Simulation summary

| Formula | Space group | Case | Method | Result | expt. |
|---|---|---|---|---|---|
| tetragonal LiKSe | P4/nmm, No. 129 | P = 4.5 GPa | DFT-PBEsol | volume 20.9 Å³ per atom | LiKSe (P4/nmm) at ambient pressure: volume 24.62 Å³/atom (diffraction) |
| rhombohedral ZnHg<sub>3</sub>SeTe<sub>3</sub> | R3m, No. 160 | - | PET-OMAD-S (machine-learned potential) | shear modulus (Hill average) 13.57 GPa; Young's modulus (Hill average) 36.97 GPa; elastic constant C11 66.01 GPa; elastic constant C12 34.24 GPa; elastic constant C13 31.49 GPa; elastic constant C33 74.63 GPa | - |
| tetragonal AuTi<sub>3</sub> | P4/mmm, No. 123 | under biaxial strain of -1% in the (001) plane | DFT-HSE06 | computed band gap 0.00 eV | unstrained AuTi3 (A15, Pm-3n): band gap 0 eV (a metal, no gap) |
| PdPtAl4 | P4/mmm | - | SCAN+rVV10 | volume 16.7 Å³ per atom | - |
| tetragonal Al<sub>2</sub>AsSb | P-4m2, No. 115 | uniaxial [110] strain of -1% | DFT-r2SCAN | lattice constant a 4.178 Å; lattice constant c 5.955 Å; density 4.004 g/cm³; mean distance to the nearest neighbour 2.534 Å; shortest distance from As to its first shell of neighbours 2.500 Å; longest distance from As to its first shell of neighbours 2.500 Å | - |
| trigonal GeSi<sub>10</sub>C | P3m1, No. 156 | (11-20) plane strained biaxially by +1.5%, remaining dimensions unchanged | DFT-r2SCAN | mean distance to the nearest neighbour 2.263 Å; shortest distance from C to its first shell of neighbours 1.924 Å; longest distance from C to its first shell of neighbours 1.924 Å | - |
| hexagonal RbBrF<sub>2</sub> | P6<sub>3</sub>/mmc, No. 194 | under biaxial strain of +1% in the (0001) plane | MGGAC | computed band gap 4.16 eV | - |
| trigonal Al<sub>5</sub>InN<sub>6</sub> | P31m, No. 157 | - | r²SCAN-L | volume 11.1 Å³ per atom | - |
| cubic Rh<sub>3</sub>V | Pm-3m, No. 221 | uniaxial [111] strain of +1.5% | DFT-r2SCAN | density of states within about 0.2 eV of the Fermi level 0.562 states/eV per atom; mean Fermi velocity 5.055 10⁵ m/s; energy relative to the unstrained cell 4.636 meV/atom; uniaxial stress, positive in tension 7.264 GPa | - |
| tetragonal ZnY<sub>5</sub> | P4/mmm, No. 123 | - | DFT (LDA) | formation energy -0.11 eV per atom | - |
| Hg2STe | P3m1 | - | PBEsol0+SOC | computed band gap 0.54 eV | - |
| tetragonal CaN<sub>2</sub> | I4/mmm, No. 139 | - | DFT-r2SCAN | resistivity times mean free path, ρλ (in the basal plane) 13.73 10⁻¹⁶ Ω m²; resistivity times mean free path, ρλ (along c) 6.493 10⁻¹⁶ Ω m² | - |